First-principles data

When PuNi5 (P6/mmm) is measured, the volume is 13.62 Å³/atom (diffraction). We ran MACE-MPA-0 (machine-learned potential) on PuNi5 in P6/mmm, hexagonal and found that its average volume per atom is 13.7 Å³ per atom.
When Nb3Cu in Pm-3n is calculated with DFT (LDA), the average volume per atom is 15.8 Å³ per atom.
When V5Se2S2 in C2/m, monoclinic ((001) biaxial strain, ε = +3.6%) is calculated with HSE12s, the average volume per atom is 15.1 Å³ per atom.
We ran HISS on Hf4ZrN4 in I4/m and found that its average volume per atom is 12.8 Å³ per atom.
When ZrPd2Al in P63/mmc, hexagonal is calculated with PET-OMAD-S (machine-learned potential), the average volume per atom is 16.7 Å³ per atom.
When beta-CoAl is calculated with DFT (LDA), the average volume per atom is 10.8 Å³ per atom.
When La3YSc2O6 in C2/m (-0.5% uniaxial strain along [001]) is calculated with DFT (r2SCAN), the average volume per atom is 19.9 Å³ per atom.
We ran PET-MAD-S 1.6 (machine-learned potential) on Mn2FeCo in Amm2, orthorhombic ((001) biaxial strain, ε = -1%) and found that its average volume per atom is 10.1 Å³ per atom.
We ran PET-OMAD-S (machine-learned potential) on Cs4Au2AsP in Amm2, orthorhombic (uniaxial strain ε = -2.4% along [100]) and found that its average volume per atom is 33.7 Å³ per atom.
When TlAsP2S6 in P21, monoclinic is calculated with PET-MAD-S 1.6 (machine-learned potential), the average volume per atom is 25.5 Å³ per atom.
We ran hybrid DFT (HSE06) on CaCu2S2 in P-3m1 and found that its average volume per atom is 17.5 Å³ per atom.
When Ba3CaW2O6F8 in P1 is calculated with DFT (PBEsol), the average volume per atom is 14.7 Å³ per atom.
When NaInO2 in R-3m, rhombohedral (uniaxial strain ε = -2.4% along [1-100]) is calculated with MS-B86bl, the average volume per atom is 12.7 Å³ per atom.
We ran hybrid DFT (HSE06) on Pb6SSeTe4 in Cm, monoclinic ((100) biaxial strain, ε = -2%) and found that its average volume per atom is 31.5 Å³ per atom.
We ran hybrid DFT (HSE06) on Cs2YScSe4 in P-3m1, trigonal and found that its average volume per atom is 30.8 Å³ per atom.
When Ag2BaNb2O7 in I4/mmm, tetragonal is calculated with DFT (r2SCAN), the average volume per atom is 14.2 Å³ per atom.